DFT results

Compound, Space group, Case, Theory, Remark, Result, experiment
intermetallic TaMo, "Cmmm, no. 65", "(100) plane strained biaxially by +2.25%, remaining dimensions unchanged", PET-OMat-S (machine-learned potential), -, lowest optical phonon at the zone centre (negative if imaginary) 150.1 cm⁻¹, -
ZrTi5N6, C2/m, "+2% biaxial strain in the (001) plane, other dimensions held", DFT (PBE), -, "density of states within about 0.4 eV of the Fermi level 0.457 states/eV per atom; energy relative to the unstrained cell 14.68 meV/atom; mean in-plane stress, positive in tension 11.41 GPa", -
Hf3GeO8, "Pmm2, no. 25", -, DFT (PBE), -, volume 11.2 Å³ per atom, -
VTiSiGe, "Pmm2, no. 25", -, SevenNet-l3i5 (machine-learned potential), doubtful: it relaxed to a cell whose proportions differ from the given one's by over 8%, lowest optical phonon at the zone centre (negative if imaginary) 71.43 cm⁻¹, -
tetragonal TiCaO3 perovskite, -, +2.25% axial strain along [100] at fixed cross-section, PBE+U, -, calculated band gap 2.73 eV, unstrained TiCaO3 (Pnma): band gap = 3.4 eV (single crystal)
AlInPAs, "Pmm2, no. 25", pressure: 0.5 GPa, DFT (PBEsol), -, calculated band gap 1.08 eV, -
HfN (hafnium nitride), "Fm-3m, no. 225", keeping the TiN lattice, DFT (PBEsol), -, density of states within about 0.2 eV of the Fermi level 0.253 states/eV per atom; mean Fermi velocity 12.54 10⁵ m/s, -
TiS (titanium sulfide), "P63/mmc, no. 194", uniaxial strain ε = +3% along [11-20], DFT (PBE), -, "energy relative to the unstrained cell 5.637 meV/atom; uniaxial stress, positive in tension 4.171 GPa", -
PbSn4S5 (lead tin sulfide), "I4/mmm, no. 139", under biaxial strain of -0.8% in the (001) plane, DFT (PBEsol), -, strain normal to the (001) plane 0.161 %, -
LuBiAl2O6 (lutetium bismuth aluminum oxide), "P4/mmm, no. 123", -, DFT-LDA, -, energy of formation -3.03 eV per atom, -
KTaO3, Pm-3m, -, r2SCAN meta-GGA, -, volume 12.7 Å³ per atom, "volume = 12.69 Å³/atom (298 K, diffraction)"
MgCd6O7, C2/m, -, MACE-MPA-0 (machine-learned potential), -, energy of formation -1.37 eV per atom, -
TaMoN2 (tantalum molybdenum nitride), "P-6m2, no. 187", -, revPBE, -, calculated band gap 0.00 eV, -
SnGe5Si2, "R3m, no. 160", -, GFN1-xTB (tight binding), -, volume 24.6 Å³ per atom, -
GeSi3O8, "P2/m, no. 10", keeping the SnSi3O8 lattice, DFT (PBEsol), -, hole mass (harmonic mean over directions) 1.334 m_e, -
GaInPSb, "Cm, no. 8", uniaxial strain ε = -2.4% along [001], PET-OMat-S (machine-learned potential), -, volume 27.8 Å³ per atom, -
AlSc4N5 (aluminum scandium nitride), "I4/m, no. 87", uniaxial strain ε = -0.75% along [001], DFT (PBEsol), -, mean transverse strain 0.164 %, -
NiWO3F2, Cmcm, -, PBE+U, -, largest spin moment on one atom 1.840 μB, -
HgZn5S6, Pm, on the lattice of HgZn5Se6, rSCAN, -, mean electron mass 0.14 electron masses, -
cubic K2TeBr6, -, -, DFT (PBEsol), -, volume 33.3 Å³ per atom, volume = 34.47 Å³/atom (diffraction)
1T-HfSe2, P-3m1, -, GW (G₀W₀@PBE), -, calculated smallest direct gap 2.085 eV, "smallest direct gap = 2.02 eV (1T, reflectivity)"
TaWN2 (tantalum tungsten nitride), "P-6m2, no. 187", -, DFT-LDA, doubtful: it includes the strain energy of another functional's geometry, energy of formation -1.00 eV per atom, -
Au3AsS3, "R3c, no. 161", -, DFT-LDA, -, lowest optical phonon at the zone centre (negative if imaginary) 33.12 cm⁻¹, -
intermetallic Co2Ag2AlBi, "P3m1, no. 156", -, DFT (PBE), -, volume 18.5 Å³ per atom, -
LiSbTe2, "R-3m, no. 166", -, PBE+D3, -, energy of formation -0.47 eV per atom, -
TlGaSe2 (thallium gallium selenide), "I4/mcm, no. 140", -, DFT (PBEsol), -, calculated band gap 0.25 eV, "TlGaSe2 (monoclinic, C2/c): band gap = 1.95 eV (indirect)"
Zr2GeSiO8, "I-4, no. 82", +2.4% axial strain along [110] at fixed cross-section, HSE06@PBE, -, calculated band gap 5.81 eV, -
MgCdZn2O4, P3m1, -, HSE06@PBE, -, calculated smallest direct gap 1.838 eV, -
intermetallic W15Co, "Pm-3m, no. 221", -, r2SCAN meta-GGA, -, net moment 0.13 μB per atom, -
Hf3ZrO8 (hafnium zirconium oxide), "P-4m2, no. 115", under biaxial strain of -1.5% in the (100) plane, DFT (PBEsol), -, calculated smallest direct gap 4.121 eV, -
intermetallic Fe4Co, "Fmmm, no. 69", +3% axial strain along [100] at fixed cross-section, DFT (PBEsol), doubtful, density of states within about 0.2 eV of the Fermi level 0.939 states/eV per atom; energy relative to the unstrained cell 7.864 meV/atom, -
Cs, "Im-3m, no. 229", -, PBE+D3(BJ), -, density of states within about 0.2 eV of the Fermi level 1.130 states/eV per atom; mean Fermi velocity 6.298 10⁵ m/s, -